crystal, space group, system, theory, remark, result, measured
Ni5InP, "P4/mmm, #123", -, SevenNet-l3i5 (machine-learned potential), -, ΔHf -0.3 eV atom⁻¹, -
NiAg2Cu2Al5, "Cm, #8", -, PBEsol, -, calculated band gap Eg 0.0 eV, -
C4N5S3, "P-1, #2", biaxially strained by +2% in the (100) plane, r²SCAN+D3(BJ), -, average DOS within approximately ±0.4 eV of the Fermi level 0.179 states/eV per atom; elastic strain energy 0.891 meV per atom; half-trace of the in-plane stress tensor (compression negative) 0.535 GPa, -
GaB4As3PSb, "P1, #1", at 6 gigapascals, HSE06, doubtful, CBM effective mass 0.29 m0, -
In2SnGeS4, "P2/m, #10", -, r²SCAN, -, ΔHf -0.4 eV atom⁻¹, -
Fe5Mn6Ge, Immm, -, PBEsol, doubtful, V/N 11 Å³/atom, -
Hf4TeS, P-6m2, P-6m2 order with 50% unlike pairs, r²SCAN-L, doubtful: it includes the strain energy of another functional's geometry, total energy with respect to the P-6m2 configuration with 0% unlike-atom pairs 41.98 meV per atom, -
Ti3S, "P6322, #182", -, SevenNet-0 (machine-learned potential), doubtful: it relaxed to a cell whose proportions differ from the given one's by over 8%, wavenumber of the lowest-lying optical phonon at the Brillouin zone centre (negative if imaginary) -32.27 cm⁻¹, -
Ni2SiO4, "Fd-3m, #227", biaxially strained by +2% in the (001) plane, r²SCAN+rVV10, -, net magnetic moment μ 0.6 μB/atom, -
Ta2Ru, "C2/m, #12", -1.2% [100] uniaxial strain, r²SCAN, -, lattice constant a 10.12 angstrom; b 3.192 angstrom; lattice constant c 6.529 angstrom; ρ_calc 15.56 g/cm^3; nearest-neighbor distance averaged over all atoms 2.688 angstrom; shortest center-to-vertex distance in the Ru coordination polyhedron 2.684 angstrom, -
Mg2ScHg, "I4/mmm, #139", -, PBEsol, -, average DOS within approximately ±0.2 eV of the Fermi level 0.409 states/eV per atom, -
Hg3Zn5S5Se3, "P3m1, #156", biaxially strained by -0.5% in the (0001) plane, SOGGA, -, elastic strain energy 0.392 meV per atom; half-trace of the in-plane stress tensor (compression negative) -0.534 GPa, -
Re3Ir, "Pm-3m, #221", biaxially strained by -2% in the (001) plane, HSE06, -, average DOS within approximately ±0.2 eV of the Fermi level 0.485 states/eV per atom; Fermi velocity averaged over the Fermi surface 7.970 10⁵ m/s; elastic strain energy 19.48 meV per atom; half-trace of the in-plane stress tensor (compression negative) -11.94 GPa, -
Rh4NiCu, "P3m1, #156", -, PBEsol+DMFT, -, largest screened d-shell local moment in the paramagnetic phase 0.349 μ_B; instantaneous d-shell moment (maximum over sites) 1.315 μ_B; mass enhancement factor 1.463, -
TaMo2Ni, "R-3m, #166", -, r²SCAN, -, ρ_calc 11.76 g/cm^3; nearest-neighbor distance averaged over all atoms 2.669 angstrom; lattice constant a 2.747 angstrom; lattice constant c 27.97 angstrom; avg. NN distance at the Ta site (12 neighbors) 2.874 angstrom, -
RbMg4Sb3, "P4/mmm, #123", -, PBEsol, -, V/N 30 Å³/atom, -
Zn3Ga3Si2TaO14, "P321, #150", -, r²SCAN, -, ΔHf -2.3 eV atom⁻¹, -
Ti4Ta4TeSe3, "I4mm, #107", -, r²SCAN+D3(BJ), -, V/N 19 Å³/atom, -
Ta2Nb4As3Bi3, "Cm, #8", +3% biaxial (100) strain at constant perpendicular cell length, PET-OMat-S (machine-learned potential), -, elastic strain energy 34.71 meV per atom; half-trace of the in-plane stress tensor (compression negative) 8.274 GPa, -
C10H6Te2, "P-1, #2", -, rVV10, -, hole effective mass (harmonic mean over directions) 1.553 m0, -
InTiPt6, "P4/mmm, #123", -, r²SCAN, -, average DOS within approximately ±0.2 eV of the Fermi level 0.516 states/eV per atom, -
MoSiO2, "P3m1, #156", at 2 gigapascals, HSE06, -, average DOS within approximately ±0.2 eV of the Fermi level 0.232 states/eV per atom; Fermi velocity averaged over the Fermi surface 8.011 10⁵ m/s, -
Mg2HgZnSe3S, Cm, at 4.5 GPa, r²SCAN, -, hole effective mass (harmonic mean over directions) 0.394 m0, -
SrRu2Ga5, "Immm, #71", -, HSE06, -, ΔHf -0.4 eV atom⁻¹, -
Zr3NiO, "Cmcm, #63", biaxially strained by -1% in the (001) plane, PET-MAD-S 1.6 (machine-learned potential), -, V/N 16 Å³/atom, -
ScSi2, P6/mmm, -, PET-OMat-S (machine-learned potential), -, V/N 17 Å³/atom, volume = 14.97 Å³/atom (diffraction)
Ti2SbBi, "R-3m, #166", -, PET-OMat-S (machine-learned potential), -, bulk modulus B0 75 GPa, -
Ca4PBiS, "I4mm, #107", at 1 gigapascals, PBEsol, -, calculated band gap Eg 0.8 eV, -
Nb3VS8, P-6m2, -, r²SCAN+rVV10, -, average DOS within approximately ±0.4 eV of the Fermi level 0.384 states/eV per atom; spin polarization around the Fermi energy -34.24 %; largest local spin magnetic moment μ_spin 1.077 μ_B, -
Sr2BiNbO6, "C2/m, #12", -, PBEsol, -, V/N 15 Å³/atom, -
Pt4Ge, "P-1, #2", -, PET-OMat-S (machine-learned potential), -, ΔHf -0.2 eV atom⁻¹, -
PtAg, "Fd-3m, #227", -, BLYP, -, calculated band gap Eg 0.0 eV, -